Calculated properties

Calculations on InAl₂Sb₃ (Imm2) with PET-MAD-S 1.6 (machine-learned potential) yield a formation energy of -0.2 eV per atom.

With r²SCAN, we obtain for Al₃NPAs (P3m1) a volume of 18 Å³ per atom.

Calculations on MnSi (Pm-3m) with SevenNet-l3i5 (machine-learned potential) yield a formation energy of -0.4 eV per atom. In experiments on MnSi (P213), the formation enthalpy is -58.62 kJ/mol.

With HSEsol, we obtain for LuTaO₄ (P1) a theoretical band gap of 4.7 eV.

With r²SCAN, we obtain for Ru₃IrO₈ (C2/m) (under biaxial strain of +1.5% in the (001) plane) a theoretical band gap of 0.0 eV.

Calculations on wurtzite LiCl with PBEsol yield a volume of 20 Å³ per atom. Measurements on LiCl (Fm-3m) find a volume of 17.00 Å³/atom (diffraction).

With LDA, we obtain for B2 IrAl (Pm-3m) a volume of 13 Å³ per atom.

Calculations on WSTe (R3m) with r²SCAN+rVV10 yield a formation energy of -0.5 eV per atom.

Calculations on WNbSiGe (Pmm2) with PBEsol yield a formation energy of -0.2 eV per atom.

Calculations on PdCd3 (Pm-3m) with PET-OMat-S (machine-learned potential) yield a formation energy of -0.2 eV per atom.

With PBEsol, we obtain for SnSi6Ge7 (R3m) (-1% uniaxial strain along [0001]) a volume of 22 Å³ per atom.

With optB88-vdW, we obtain for Mo₃TiN₄ (R-3m) (remark: doubtful: it includes the strain energy of another functional's geometry) a formation energy of -0.7 eV per atom.

Calculations on Cu₂InGaO₄ (P-3m1) (under biaxial strain of +2.4% in the (10-10) plane) with PET-OMat-S (machine-learned potential) (remark: without LO-TO splitting) yield a highest zone-center phonon of 639 cm⁻¹.

With HSE06@PBE, we obtain for ordered Ge₀.₇₅Si₀.₂₅O₂ (Cmmm) (under biaxial strain of +1% in the (001) plane) a theoretical band gap of 4.0 eV.

With rigid-ion Morse (force field), we obtain for Ca₂ZrSnO₆ (Pmm2) a lowest optical phonon at the zone centre (negative if imaginary) of 61.08 cm⁻¹.

Calculations on γ′-Fe₃PdN (under biaxial strain of +3% in the (001) plane) with TPSS yield a theoretical band gap of 0.0 eV.

With PW91, we obtain for ordered W₀.₅Mo₀.₅Ru₃ (P-6m2) a density of states within about 0.2 eV of the Fermi level of 1.001 states/eV per atom.

With PBE, we obtain for Ba₂SnTiO₆ (P4/mmm) a density of 6.456 g/cm³, a mean distance to the nearest neighbour of 2.190 Å, a lattice constant a of 4.110 Å, a lattice constant c of 8.182 Å and a mean distance from the Ba site to its 12 nearest neighbours of 2.902 Å.

Calculations on ordered Al₀.₂₅Ga₀.₇₅N (Pm) with PBEsol yield a density of 5.446 g/cm³ and a mean distance to the nearest neighbour of 1.918 Å.

Calculations on In3GaSe2S2 (P3m1) with PBE+D3(BJ) yield a volume of 26 Å³ per atom.

With PET-OMat-S (machine-learned potential), we obtain for WSiC₂ (P3m1) a formation energy of 0.2 eV per atom.

Calculations on Ga₃NO₃ (P6₃/m) (under biaxial strain of +1.2% in the (10-10) plane) with PBEsol (remark: doubtful: the gap is so narrow that the bands may be crossed or inverted) yield a theoretical band gap of 0.0 eV.

With HSE06@PBE, we obtain for hexagonal Na3Sb (P63/mmc) (+0.8% biaxial strain in the (0001) plane) a theoretical band gap of 1.0 eV. In the lab, Na3Sb (hexagonal, P63/mmc) shows a band gap of 1.1 eV (n-type photocathode).

With LDA, we obtain for AgCu2Sn (Pmn21) (+0.5% biaxial strain in the (001) plane) a density of states within about 0.2 eV of the Fermi level of 0.287 states/eV per atom.